Within r²SCAN+U, KVTeO6 in #9 is found to have a theoretical least direct gap of 2.35 eV.
Within r²SCAN+U, of the electrons alone, at long wavelengths, α-V2O5 in #59 is found to have a birefringence of 0.508 and a refractive index of 2.221. Measurements on V2O5 (Pmmn) find a refractive index of 2.42.
Sr2CuNb5O10 in Pma2 was studied in r²SCAN, where its shear modulus equals 79 GPa and its Young's modulus equals 205 GPa.
Within r²SCAN+D4, Hg2O in #152 is found to have an energy of formation of -0.28 eV/atom.
c-BP was studied in a model fitted to full electron-phonon transport (PBEsol, on bands fitted to HSE06's, with spin-orbit coupling), where its best power factor with holes, as a mean over directions, by a model fitted to full matrix elements equals 120 μW/(cm K²).
Within r²SCAN+U, LiNiO2 in Pmmn is found to have an energy of formation of -1.50 eV/atom. As measured, LiNiO2 (R-3m) has a formation enthalpy of -1.537 eV/atom (powder, 298 K, high-temperature oxide melt drop solution calorimetry).
Within r²SCAN, Mg4BeB7 in P-6m2 is found to have an energy of formation of -0.04 eV/atom.
Within r²SCAN+rVV10, MgH2 in #164 is found to have a theoretical least direct gap of 4.75 eV.
Within HSEsol, ordered Sc0.5Al0.5N in #33 is found to have a volume of 11.8 Å³/atom.
Within r²SCAN+D4, GaGeSe in #166 is found to have a density of 5.08 g/cm³.
MnCo3 in #65 was studied in r²SCAN, where its density equals 8.33 g/cm³, its energy above competing phases equals -5 meV/atom, its cohesive energy equals 4.48 eV/atom and its states at Fermi level equals 0.53 per eV per atom.
Within r²SCAN+U, Ba10HgPtV6O24 in #143 (temperature: 300) is found to have a lattice thermal conductivity along c at 300 K by the Boltzmann equation in r2SCAN+U of 0.69 W/(m K).
Within r²SCAN, LiSnS in #12 is found to have an energy of formation of -0.83 eV/atom.
The (10-11) surface of Y2MnCo3 in R-3m was studied in r²SCAN, where its surface energy equals 1.49 J/m2.
LiZr2Rh2CuSn2 in #160 (temperature: 600, bands: hse06, carriers: holes, doping: 19) was studied in AMSET without the carriers' screening of phonons (r²SCAN's bands fitted to HSE06's, with spin-orbit coupling), where its mobility of holes at 600 K by AMSET equals 29 cm²/(V s), its mobility of holes at 600 K by AMSET along the second-best axis equals 30 cm²/(V s), its share of polar phonons in the pure crystal's scattering of holes at 600 K equals 93 %, its rate at which polar phonons scatter holes in the pure crystal at 600 K equals 72.2 per ps, its mobility with 10¹⁹ holes per cm³ at 600 K by AMSET equals 27 cm²/(V s) and its conductivity with 10¹⁹ holes per cm³ at 600 K by AMSET equals 43 S/cm.
La3AlO6 in #36 was studied in HSE06, where its theoretical least direct gap equals 5.85 eV.
Within GGA-PBEsol, the (0001) surface of Ge2Te3 in R-3m is found to have a surface energy of 0.13 J/m2.
alpha-PtO2 in #186 was studied in HSE06+D3, where its energy of formation equals -0.36 eV/atom. When PtO2 (phase not stated) is measured, the formation enthalpy is -134 kJ/mol, or -0.464 eV/atom (298 K).
BiSbOSe2 in #12 was studied in HSE06+D3, of the electrons alone, at long wavelengths, where its birefringence equals 0.430 and its refractive index equals 3.257.
Within strained cells' stresses (r²SCAN), NaCu2AsSe4 in #121 (temperature: 600, bands: hse06, carriers: holes, doping: 19) is found to have a longitudinal modulus, as AMSET was given it of 68 GPa.
Within GGA-PBEsol, PaMnC2 in #129 is found to have a bulk modulus of 248 GPa.
GaGeAsS in #187 was studied in vdW-DF3-opt2, where its volume equals 23.4 Å³/atom.
the Sr2OBr2(2 1 1) surface in #72 was studied in r²SCAN, where its surface energy equals 0.40 J/m2.
elpasolite Cs2NaYF6 in #225 (temperature: 300) was studied in r²SCAN, where its lattice thermal conductivity in its best direction at 300 K by the Boltzmann equation in r2SCAN equals 1.00 W/(m K), its mean lattice thermal conductivity with one isotope of each element at 300 K by the Boltzmann equation in r2SCAN equals 1.00 W/(m K), its share of the heat-carrying phonons' scattering that is by four-phonon collisions at 300 K by the Boltzmann equation in r2SCAN equals 17.0 %, its free path beyond which half of the heat is carried at 300 K by the Boltzmann equation in r2SCAN equals 10.3 nm, its lattice thermal conductivity along a at 300 K by the Boltzmann equation in r2SCAN equals 1.00 W/(m K) and its lattice thermal conductivity along b at 300 K by the Boltzmann equation in r2SCAN equals 1.00 W/(m K).